DFT results

Task: estimate the GGA-PBEsol result for monoclinic PdSeS(001) (P21/c) (t_film = 8.5 Å).
Answer: γ_surf 0.62 J m⁻²

Task: estimate the GGA-PBE result for a (11-20) slab of rhombohedral aluminium oxide (Al2O3) (R3m) (t_film = 9.1 Å) (remark: doubtful: it includes the strain energy of another functional's geometry).
Answer: γ_surf 1.45 J m⁻²
As measured, Al2O3 (phase not stated) has a mean surface energy of 0.905 J/m² (face).

Q: What does rVV10 give for a W-on-Nb substitution (W_{Nb}) in D019 NbCo3 (1 in every 6 substituted) (remark: doubtful: it includes the strain energy of another functional's geometry)?
A: The substitution energy is 0.28 eV.

Task: estimate the r²SCAN+D3(BJ) result for a sheet of BeCl2 (P-3m1) (1 layer).
Answer: E_vac − E_CBM 1.42 eV

Task: estimate the r²SCAN result for hexagonal VNbC2 (P-6m2) (remark: doubtful).
Answer: enthalpy of formation -0.20 eV/atom

Q: What does r²SCAN give for a neutral H interstitial in Ga3Al3As5Sb (P1) (24-atom cell, from the pure elements) (remark: doubtful)?
A: The formation energy E_f is 1.83 eV.

Q: What does PBE+D4 give for a freestanding sheet of Al2BN3?
A: The enthalpy of formation is -0.90 eV/atom.

Q: What does GGA-PBEsol give for a Br-on-Se substitution (Br_{Se}) (site 2 of 4) in trigonal Cd3Hg3S2Se4 (P3m1) (1 in every 12 substituted) (remark: doubtful: it includes the strain energy of another functional's geometry)?
A: The substitution energy is -0.10 eV.

Q: What does GGA-PBEsol give for monoclinic Zr4PtZn(100) (C2/m) (t_film = 10.9 Å)?
A: The γ_surf is 2.17 J m⁻².

Q: What does DFT-LDA give for rhombohedral V3Cr3Si2 (R32) (remark: doubtful: it includes the strain energy of another functional's geometry)?
A: The enthalpy of formation is -0.50 eV/atom.

Q: What does GGA-PBEsol give for the (10-10) surface of AuCuSb2 (P-3m1) (14.9 Å film)?
A: The γ_surf is 0.55 J m⁻².

Q: What does GGA-PBEsol give for MgZnSnO4 (Imma)?
A: The cell parameter a is 6.053 Å, the cell parameter along the b axis is 6.238 Å and the cell length c is 8.703 Å.

Task: estimate the WC result for monoclinic TiSi2O6(001) (C2/c) (t_film = 10.1 Å).
Answer: workfunction 6.94 eV

Q: What does rVV10 give for a (11-20) slab of hexagonal tungsten monophosphide (WP) (P-6m2) (t_film = 11.2 Å)?
A: The electronic DOS in a window of about ±0.2 eV centered on the Fermi energy is 0.566 states/eV per atom.

Q: What does rev-vdW-DF2 give for a freestanding sheet of rhombohedral PbBrI (R3m) (3 ML)?
A: The energy of cleavage is 0.20 J m⁻².

Q: What does HSE06@PBE give for argutite (germanium oxide)?
A: The theoretical largest energy gap near the Fermi level is 3.428 eV and the theoretical energy gap between occupied and unoccupied states is 3.428 eV.
Measurements on it find a band gap of 4.68 eV (rutile, 10 K, optical absorption).

Q: What does GGA-PBE give for tetragonal LaZn2InAs(100) (P4/nmm) (t_film = 7.1 Å)?
A: The avg. NN distance r_NN is 2.777 Å, the extent of the slab's atomic coordinates along the surface normal is 5.251 Å and the shortest interatomic distance is 2.600 Å.

Q: What does revPBE give for perovskite barium tin oxide (remark: doubtful)?
A: The polycrystalline shear modulus in the Voigt-Reuss-Hill approximation is 86.38 GPa, the Hill-averaged Young's modulus is 208.3 GPa, the C11 is 236.0 GPa, the C12 is 58.91 GPa, the C44 is 84.96 GPa and the VRH Poisson's ratio is 0.206.
Measurements on BaSnO3 (Pm-3m) find a shear modulus of 99.9 GPa (ceramic, 298 K, 95% dense), a Young's modulus of 244 GPa (powder, ultrasonic pulse-echo) and a Poisson's ratio of 0.221 (polycrystal, 95% dense, ultrasonic pulse-echo).

Q: What does WC give for orthorhombic nickel monogermanide(100) (Pnma) (t_film = 10.6 Å)?
A: The electronic DOS in a window of about ±0.2 eV centered on the Fermi energy is 0.438 states/eV per atom.

Task: estimate the r²SCAN+rVV10 result for a Cd-on-Ag substitution (Cd_{Ag}) (13-fold site) in tetragonal Ag2NiSn (P4/nmm) (x_Cd = 25%).
Answer: electronic DOS in a window of about ±0.4 eV centered on the Fermi energy 0.381 states/eV per atom

Task: estimate the PET-OMat-S (machine-learned potential) result for monoclinic Al5GaAs3I3 (Cm) (remark: doubtful: it includes the strain energy of another functional's geometry).
Answer: energy relative to the composition-weighted average of Ga2AsI and Al2AsI in their Cm forms 1.771 meV per atom

Task: estimate the r²SCAN result for neutral H at an interstitial site (H_{i}) in cubic europium(II) oxide (EuO) (Fm-3m) (32 atoms/cell) (remark: doubtful).
Answer: electronic DOS in a window of about ±0.4 eV centered on the Fermi energy 0.639 states/eV per atom and near-E_F spin polarization 86.76 %

Task: estimate the r²SCAN result for anti-CdI2-type dititanium monoxide(10-10) (P-3m1) (t_film = 15.5 Å).
Answer: γ_surf 2.96 J m⁻²

Task: estimate the GGA-PBEsol result for neutral antisite Nb on the Li sublattice (Nb_{Li}) (site 2 of 2) in rhombohedral ordered LiTa0.5Nb0.5O3 (R3) (40 atoms/cell) (remark: doubtful: the moment doesn't fit the electron count, so bands are partly filled on this k-mesh).
Answer: total spin magnetic moment of the cell 1.432 Bohr magnetons and largest single-site spin moment (m_max) 0.469 Bohr magnetons

Q: What does PBE+D3(BJ) give for Te substituting for Se (site 4 of 7) in Al8Se7S (P3m1) (1 in 28)?
A: The cell parameter a is 3.721 Å, the cell length c is 32.43 Å, the average bond length at the dopant site (3 nearest neighbors) is 2.620 Å and the volumetric strain based on volume per atom is 0.815 %.

Task: estimate the PET-OMAD-S (machine-learned potential) result for tetragonal ordered W0.5Mo0.5Si2(110) (P4/mmm) (t_film = 6.8 Å).
Answer: γ_surf 2.25 J m⁻²

Q: What does PBE+D3(BJ) give for rhombohedral cadmium(II) chloride (CdCl2) (R-3m)?
A: The mean atomic volume is 25.0 Å³ per atom.
Experiment gives it a volume of 24.94 Å³/atom (diffraction).

Q: What does GGA-PBE give for a neutral native C interstitial (C_{i}) in trigonal Hf2ZrC3 (P-3m1) (24 atoms/cell)?
A: The electronic DOS in a window of about ±0.4 eV centered on the Fermi energy is 0.172 states/eV per atom.

Q: What does GGA-PBEsol give for the (110) surface of Pb4SnSe5 (I4/mmm) (12.1 Å film)?
A: The avg. NN distance r_NN is 2.865 Å, the extent of the slab's atomic coordinates along the surface normal is 9.103 Å and the shortest interatomic distance is 2.772 Å.

Q: What does DFT-LDA give for double perovskite MgLa2TiO6(010) (t_film = 11.1 Å) (remark: doubtful: it includes the strain energy of another functional's geometry)?
A: The γ_surf is 1.43 J m⁻².

Q: What does PBEsol+D3(BJ) give for Zn4SeS3 (P-43m)?
A: The polycrystalline shear modulus in the Voigt-Reuss-Hill approximation is 33.49 GPa, the Hill-averaged Young's modulus is 88.20 GPa, the C11 is 107.8 GPa, the C12 is 66.45 GPa, the C44 is 46.28 GPa and the VRH Poisson's ratio is 0.317.

Task: estimate the PBE0@PBE result for orthorhombic InAl2N3(110) (Cmc21) (t_film = 4.9 Å).
Answer: ionisation energy 6.18 eV